At the r²SCAN+rVV10 level, C16H17N [P21] shows a bulk modulus B0 of 10 GPa.
At the DFT-r2SCAN level, rock-salt LaN [Fm-3m] shows a bulk modulus B0 of 132 GPa. Experiment gives LaN (Fm-3m) a bulk modulus of 135.5 GPa (powder, high-pressure XRD).